Computed values

formula	space group	system	functional	remark	result	experimental value
Ba2SrHf2O7	I4/mmm, no. 139	-	r²SCAN	without LO-TO splitting	highest zone-center phonon frequency 741 cm⁻¹	-
Na2Pd(SeO4)2	P-1, no. 2	hole transport	r2SCAN + spin-orbit coupling	The holes are so heavy that they may hop rather than move in bands, which the calculation assumes	Seebeck coefficient at 600 K (doping 1e+18 per cm³) 808 μV/K; Seebeck coefficient at 600 K (doping 1e+19 per cm³) 609 μV/K; Seebeck coefficient at 600 K (doping 1e+20 per cm³) 410 μV/K; Seebeck coefficient at 600 K (doping 1e+21 per cm³) 206 μV/K	-
LiSr3Be3(BO3)3F4	R3m	-	r²SCAN	-	largest shear thickness coupling k2 9.4 %; largest clamped film e31f 0.81 C/m²; largest harvesting figure 9.1 GPa	-
CdZn4S5	P3m1, no. 156	-	r²SCAN	-	strongest infrared line 267 cm-1; strongest infrared line's intensity 930 km/mol; total infrared intensity 2696 km/mol; highest polar longitudinal frequency 348 cm-1	Cd0.2Zn0.8S (alloy): zone-centre LO phonon 348 cm⁻¹ (main oscillator of two-mode spectrum, infrared reflection)
NaInS2	R-3m, no. 166	hole transport	r2SCAN + spin-orbit coupling	-	Seebeck coefficient at 300 K (doping 1e+18 per cm³) 702 μV/K; Seebeck coefficient at 300 K (doping 1e+19 per cm³) 503 μV/K; Seebeck coefficient at 300 K (doping 1e+20 per cm³) 307 μV/K; Seebeck coefficient at 300 K (doping 1e+21 per cm³) 128 μV/K	-
Y2TeO6	P212121, no. 19	-	r²SCAN	-	electronic permittivity 3.73; ionic permittivity 8.50; refractive index 1.93; birefringence 0.014; reflectance below the gap 0.101; electronic polarisability 13.5 Å³ per formula unit	-
SrBiCuOSe2	P21/m, no. 11	T = 300 K	r²SCAN	-	frequency below which heat is carried (50%) 34 cm-1; frequency below which heat is carried (90%) 536 cm-1	-
InGa4Sb5	R3m, no. 160	-	HSE06 + spin-orbit coupling	-	undoped conductivity over relaxation time (300 K) 0.0061 ×10¹⁸ per Ω m s; undoped conductivity over relaxation time (600 K) 0.16 ×10¹⁸ per Ω m s; undoped conductivity over relaxation time (900 K) 0.62 ×10¹⁸ per Ω m s	-
InGaSeS2	Cmc21, no. 36	-	r2SCAN+rVV10	-	mean on site force constant (In) 122 N/m; mean on site force constant (Ga) 175 N/m; mean on site force constant (Se) 128 N/m; mean on site force constant (S) 131 N/m	-
BaCrO4	P21/c	-	r²SCAN	-	hole Frohlich coupling 7.02; mean longitudinal polar phonon 35 meV	-
Ba2Mg16Al	R3m	-	r²SCAN	-	resistivity at 300 K (a) 42 μΩ cm; resistivity at 300 K (c) 35 μΩ cm	-
Ba3Mg2Cu2P4	P-3m1, no. 164	-	r²SCAN	-	calculated band gap 0.28 eV	-
triclinic KGdMo2O8	-	-	r2SCAN and HSE06	-	electronic permittivity 3.43; ionic permittivity 6.57; refractive index 1.85; birefringence 0.089; reflectance below the gap 0.089; electronic polarisability 18.5 Å³ per formula unit	-
Li4Ca2MgSi2N6	C2/m, no. 12	-	r²SCAN	-	highest mode slope 5.0 cm-1/GPa; highest mode Gruneisen parameter 0.61; least Gruneisen parameter of modes from 50 cm-1 -5.3; bulk modulus 104 GPa	-
TlSn2Br5	I4/mcm, no. 140	-	r2SCAN+rVV10	-	energy above hull 0.0 meV/atom; cohesive energy 2.97 eV/atom; density 5.71 g/cm³; formation energy with spin-orbit coupling -0.853 eV/atom	-
Sr4Ti3O10	I4/mmm	holes	r2SCAN + spin-orbit coupling	-	Seebeck coefficient at 900 K (doping 1e+18 per cm³) 838 μV/K; Seebeck coefficient at 900 K (doping 1e+19 per cm³) 640 μV/K; Seebeck coefficient at 900 K (doping 1e+20 per cm³) 442 μV/K; Seebeck coefficient at 900 K (doping 1e+21 per cm³) 245 μV/K	-
BaMgBiF	P4/nmm, no. 129	hole transport	r2SCAN + spin-orbit coupling	The undoped crystal's own electrons and holes change the coefficient by 10 μV/K or more up to 10¹⁸ per cm³ at 900 K, and the second set's often at heavier doping and lower temperature too. Those values hang on the gap, and on giving electrons and holes the same relaxation time. r2SCAN usually makes a gap too narrow. HSE06 gives these bands a gap of 0.90 eV	Seebeck coefficient at 900 K (doping 1e+18 per cm³) 421 μV/K; Seebeck coefficient at 900 K (doping 1e+19 per cm³) 392 μV/K; Seebeck coefficient at 900 K (doping 1e+20 per cm³) 208 μV/K; Seebeck coefficient at 900 K (doping 1e+21 per cm³) 94 μV/K	-
Ca2GeSiN4	I-4, no. 82	conduction electrons	HSE06 + spin-orbit coupling	-	highest power factor over relaxation time (300 K) 16 ×10¹⁰ W/(m K² s); highest power factor over relaxation time (600 K) 30 ×10¹⁰ W/(m K² s); highest power factor over relaxation time (900 K) 39 ×10¹⁰ W/(m K² s)	-
CuMg2AlSe4	I-42m, no. 121	conduction electrons	HSE06 + spin-orbit coupling	-	highest power factor over relaxation time (with a coefficient of at least 100 microvolt per K, 900 K) 8.7 ×10¹⁰ W/(m K² s)	-
YInO3	Pnma, no. 62	-	r²SCAN	without LO-TO splitting	highest zone-center phonon frequency 630 cm⁻¹	YInO3 (P63cm): highest zone-centre phonon 611 cm⁻¹ (powder, 295 K, Raman)
SnGeO4	Cmmm	electrons	HSE06 + spin-orbit coupling	-	Seebeck coefficient at 300 K (doping 1e+18 per cm³) -310 μV/K; Seebeck coefficient at 300 K (doping 1e+19 per cm³) -134 μV/K; Seebeck coefficient at 300 K (doping 1e+20 per cm³) -35 μV/K	-
YF3	P63/m, no. 176	conduction electrons	HSE06 + spin-orbit coupling	-	highest power factor over relaxation time (300 K) 5.3 ×10¹⁰ W/(m K² s); highest power factor over relaxation time (600 K) 19 ×10¹⁰ W/(m K² s); highest power factor over relaxation time (900 K) 36 ×10¹⁰ W/(m K² s)	-
Ag2In2SeS3	C2, no. 5	-	r2SCAN + spin-orbit coupling	The undoped crystal's own electrons and holes change the coefficient by 10 μV/K or more up to 10¹⁹ per cm³ at 900 K, and the second set's often at heavier doping and lower temperature too. Those values hang on the gap, and on giving electrons and holes the same relaxation time. r2SCAN usually makes a gap too narrow. HSE06 gives these bands a gap of 1.36 eV	undoped Seebeck coefficient (600 K) -462 μV/K; undoped Seebeck coefficient (900 K) -318 μV/K	-
EuCuSF	P4/nmm, no. 129	-	r²SCAN	-	mean on site force constant (Eu) 110 N/m; mean on site force constant (Cu) 37 N/m; mean on site force constant (S) 97 N/m; mean on site force constant (F) 84 N/m	-
Bi2CuMnO6	C2, no. 5	-	r2SCAN+U and HSE06	signs depend on the cell's orientation	piezoelectric strain coefficient (d34) -19.8 pC/N; piezoelectric strain coefficient (d36) -2.3 pC/N	-
hexagonal Pd2Si	-	-	r²SCAN	-	rms displacement along one axis at 298 K (Pd) 0.098 Å; rms displacement along one axis at 298 K (Si) 0.089 Å	-
CaSc2MoO6	P1, no. 1	-	r2SCAN+U and HSE06	signs depend on the cell's orientation	piezoelectric stress coefficient (e11) 0.29 C/m²; piezoelectric stress coefficient (e12) -0.36 C/m²; piezoelectric stress coefficient (e13) -0.02 C/m²; piezoelectric stress coefficient (e14) -0.03 C/m²; piezoelectric stress coefficient (e15) -0.12 C/m²; piezoelectric stress coefficient (e16) -0.02 C/m²	-
Tb2Co(SO4)2(TeO3)2	P-1, no. 2	-	r2SCAN+U and HSE06	-	static dielectric constant 8.4	-
Rb2HgS2	Pbcm, no. 57	-	r²SCAN	-	Frohlich coupling (hole) 8.7; Frohlich coupling (electron) 3.3	-
CaMgTe2	R-3m	-	r2SCAN + spin-orbit coupling	-	undoped Seebeck coefficient (a, 900 K) -237 μV/K; undoped Seebeck coefficient (c, 900 K) -449 μV/K	-
C10H6CoN6NaO8	P-1, no. 2	-	r2SCAN+rVV10	-	mean phonon frequency (Na) 186 cm-1; mean phonon frequency (Co) 354 cm-1; mean phonon frequency (C) 895 cm-1; mean phonon frequency (O) 490 cm-1; mean phonon frequency (N) 778 cm-1; mean phonon frequency (H) 1687 cm-1	-
CoSn2	I4/mcm, no. 140	-	r²SCAN	-	rms displacement along one axis at 0 K (Co) 0.045 Å; rms displacement along one axis at 0 K (Sn) 0.036 Å	-